Computed values

| compound | symmetry | system | functional | result | observed |
|---|---|---|---|---|---|
| Li2ZnSiTe4 | I-42m | - | r²SCAN | r2SCAN-BTE phonon thermal conductivity at room temperature, maximised over all directions 6.93 W/(m K) | - |
| LiBC | P6_3/mmc | - | r²SCAN | r2SCAN-BTE phonon thermal conductivity at room temperature, maximised over all directions 128.79 W/(m K) | - |
| K2GeSe4 | P2_1/c | - | r2SCAN+rVV10 | r2SCAN-BTE phonon thermal conductivity at room temperature, maximised over all directions 0.51 W/(m K) | - |
| Mg3Se2S | P-3m1 | temperature: 300 | r2SCAN+rVV10 | r2SCAN-BTE phonon thermal conductivity at room temperature, maximised over all directions 5.44 W/(m K); average LTC at room temperature excluding isotope scattering, from r2SCAN Boltzmann transport calculations 5.46 W/(m K); four-phonon (4ph) share of scattering among the phonons responsible for heat transport at room temperature from the Peierls–Boltzmann equation in r2SCAN 10.2 %; r2SCAN BTE mean free path Λ50 at 50% thermal conductivity accumulation at room temperature 20.7 nm; lattice contribution to the thermal conductivity along a at room temperature (Boltzmann transport, r2SCAN functional) 5.44 W/(m K); b-axis lattice thermal conductivity at room temperature from the Boltzmann transport equation with r2SCAN 5.44 W/(m K) | - |
| Ag2BeGeO4 | I-4 | - | r²SCAN | r2SCAN-BTE phonon thermal conductivity at room temperature, maximised over all directions 1.94 W/(m K) | - |
| rutile MgF2 | P42/mnm | - | r²SCAN | r2SCAN-BTE phonon thermal conductivity at room temperature, maximised over all directions 29.82 W/(m K) | - |
| orpiment (As2S3) | - | - | r2SCAN+rVV10 | r2SCAN-BTE phonon thermal conductivity at room temperature, maximised over all directions 6.33 W/(m K) | - |
| La2O2Te | I4/mmm | temperature: 300 | r²SCAN | r2SCAN-BTE phonon thermal conductivity at room temperature, maximised over all directions 9.74 W/(m K); average LTC at room temperature excluding isotope scattering, from r2SCAN Boltzmann transport calculations 8.05 W/(m K); four-phonon (4ph) share of scattering among the phonons responsible for heat transport at room temperature from the Peierls–Boltzmann equation in r2SCAN 11.8 %; r2SCAN BTE mean free path Λ50 at 50% thermal conductivity accumulation at room temperature 25.4 nm; lattice contribution to the thermal conductivity along a at room temperature (Boltzmann transport, r2SCAN functional) 9.74 W/(m K); b-axis lattice thermal conductivity at room temperature from the Boltzmann transport equation with r2SCAN 9.74 W/(m K) | - |
| MgZn2Se3 | Cmc21 | temperature: 300 | r2SCAN+rVV10 | r2SCAN-BTE phonon thermal conductivity at room temperature, maximised over all directions 12.98 W/(m K); average LTC at room temperature excluding isotope scattering, from r2SCAN Boltzmann transport calculations 12.26 W/(m K); four-phonon (4ph) share of scattering among the phonons responsible for heat transport at room temperature from the Peierls–Boltzmann equation in r2SCAN 15.7 %; r2SCAN BTE mean free path Λ50 at 50% thermal conductivity accumulation at room temperature 163.8 nm; lattice contribution to the thermal conductivity along a at room temperature (Boltzmann transport, r2SCAN functional) 10.89 W/(m K); b-axis lattice thermal conductivity at room temperature from the Boltzmann transport equation with r2SCAN 11.53 W/(m K) | MgZn2Se3 (alloy, P63mc): thermal conductivity = 2.287 W/(m K) (295 K, photopyroelectric calorimetry) |
| CaBr4 | P-1 | - | r²SCAN | r2SCAN-BTE phonon thermal conductivity at room temperature, maximised over all directions 1.01 W/(m K); r2SCAN gain in phonon thermal conductivity at room temperature with all elements monoisotopic 0.22 % | - |
| Cu3VSe4 | P-43m | - | r2SCAN+rVV10 | r2SCAN-BTE phonon thermal conductivity at room temperature, maximised over all directions 7.80 W/(m K) | - |
| Ba2CaWO6 | I4/m | - | r²SCAN | r2SCAN-BTE phonon thermal conductivity at room temperature, maximised over all directions 1.48 W/(m K) | - |
| KNa2Sb | Fm-3m | - | r2SCAN+rVV10 | r2SCAN-BTE phonon thermal conductivity at room temperature, maximised over all directions 1.49 W/(m K) | - |
| ordered ZnSe0.75S0.25 | R3m | - | r²SCAN | r2SCAN-BTE phonon thermal conductivity at room temperature, maximised over all directions 15.99 W/(m K) | - |
| Ga2AlN3 | Cmc2_1 | temperature: 300, grain: 20 | r²SCAN | r2SCAN-BTE phonon thermal conductivity at room temperature, maximised over all directions 124.67 W/(m K); average LTC at room temperature excluding isotope scattering, from r2SCAN Boltzmann transport calculations 126.66 W/(m K); four-phonon (4ph) share of scattering among the phonons responsible for heat transport at room temperature from the Peierls–Boltzmann equation in r2SCAN 2.5 %; r2SCAN BTE mean free path Λ50 at 50% thermal conductivity accumulation at room temperature 659.1 nm; lattice contribution to the thermal conductivity along a at room temperature (Boltzmann transport, r2SCAN functional) 112.79 W/(m K); b-axis lattice thermal conductivity at room temperature from the Boltzmann transport equation with r2SCAN 121.09 W/(m K) | - |
| Zn2SnS4 | I-42m | - | r²SCAN | r2SCAN-BTE phonon thermal conductivity at room temperature, maximised over all directions 13.08 W/(m K) | - |